First-principles data

Pt3In in Cmmm was studied in r2SCAN+SOC, where its mean atomic volume equals 16.3 Å³ per atom. Measurements on Pt3In (Pm-3m) find a volume of 15.86 Å³/atom (diffraction).
Within MACE-MPA-0 (machine-learned potential), Hg2Mg3S3Te2 in R3m, No. 160 is found to have a mean atomic volume of 29.0 Å³ per atom.